ZnMn$_6$GeC$_2$ [P4/mmm, #123] by LAK -> magnetization M 1.56 μB per atom
beta-NaS [P63/mmc], +3% biaxial strain in the (0001) plane by r2SCAN meta-GGA -> cell volume per atom 22.8 Å³/atom; vs measured: unstrained NaS (R-3m): volume = 26.23 Å³/atom (diffraction)
Pd$_2$LaGe$_2$ [I4/mmm, #139], at 4 GPa by DFT (PBE) -> DOS within ~0.2 eV of E$_F$ 0.551 states/eV per atom
InGa$_2$PBi$_2$ [I$\bar{4}$m2, #119] by DFT (PBEsol) -> cell volume per atom 29.2 Å³/atom
SiO2 [P6222] by BKS (force field) -> relative energy vs. the P6322 polymorph -71.81 meV/atom
Al2Ru [Fm-3m] by DFT (PBE) -> DOS within ~0.2 eV of E$_F$ 0.424 states/eV per atom, mean carrier speed at the Fermi energy 7.448 10⁵ m/s
rock-salt titanium(III) nitride [Fm$\bar{3}$m, #225] by DFT-LDA -> elastic constant C$_{44}$ 177.3 GPa, Poisson's ratio (Voigt–Reuss–Hill average) 0.228, longitudinal sound velocity v$_l$ (polycrystalline) 10.33 km s⁻¹, S-wave velocity of the polycrystalline material 6.129 km s⁻¹, Debye characteristic temperature from elastic data 967.7 K; vs measured: C44 = 163 GPa (cubic), Poisson's ratio = 0.19 (polycrystal, 298 K), longitudinal speed of sound = 9.4 km/s (Brillouin scattering), transverse speed of sound = 5.72 km/s (Brillouin scattering), Debye temperature = 636 K (B1, calorimetric, computed per mole of metal atoms only, low-temperature specific heat)
BiSbSeTe$_2$ [R3m, #160] by PBE+D3(BJ) -> shear modulus (VRH average) 24.55 GPa, isotropic Young's modulus in the Voigt–Reuss–Hill (VRH) scheme 60.88 GPa, elastic constant C$_{11}$ 82.84 GPa, elastic constant C$_{12}$ 20.02 GPa, elastic constant C$_{13}$ 26.36 GPa, elastic constant C$_{33}$ 48.25 GPa
SrLaFe2O6 [R32] by HSE06 hybrid DFT -> calculated band gap 0.00 eV
Pd$_2$Co$_5$Ni [P3m1, #156], (0001) biaxial strain, ε = -1.5% by DFT-LDA -> DOS within ~0.2 eV of E$_F$ 0.988 states/eV per atom, spin polarization near E$_F$ -49.37 %, maximum local spin moment 1.659 μB, ΔE vs. the undeformed cell 8.493 meV/atom, mean in-plane stress (negative in compression) -8.183 GPa
beta-tin germanium [I4$_1$/amd, #141] by DFT (PBE) -> cell volume per atom 19.8 Å³/atom; vs measured: Ge (Fd-3m): volume = 22.64 Å³/atom (298 K, diffraction)
Sc$_3$C$_2$F [P$\bar{3}$m1, #164], P3m1 ordering, 33% unlike pairs by r2SCAN meta-GGA -> cell volume per atom 13.2 Å³/atom
Sb$_4$SeTe$_5$, freestanding sheet, in-plane ε$_{xx}$ = ε$_{yy}$ = +0.5% by RPBE -> VBM depth below vacuum 4.72 eV
InN (indium mononitride) [F$\bar{4}$3m, #216] by PET-MAD-S 1.6 (machine-learned potential) -> hardness (Vickers, empirical estimate) 8.002 GPa, longitudinal sound velocity v$_l$ (polycrystalline) 5.521 km s⁻¹, S-wave velocity of the polycrystalline material 2.779 km s⁻¹, Debye characteristic temperature from elastic data 371.4 K; vs measured: InN (P63mc): Debye temperature = 660 K (298 K); InN (wurtzite, P63mc): Knoop hardness = 1140 kgf/mm²
Ge$_3$Si$_5$ [Pmm2, #25] by DFT (PBEsol) -> maximum first-shell bond length around silicon 2.405 Å
hcp iridium [P6$_3$/mmc, #194] by AM05 -> DOS within ~0.2 eV of E$_F$ 1.232 states/eV per atom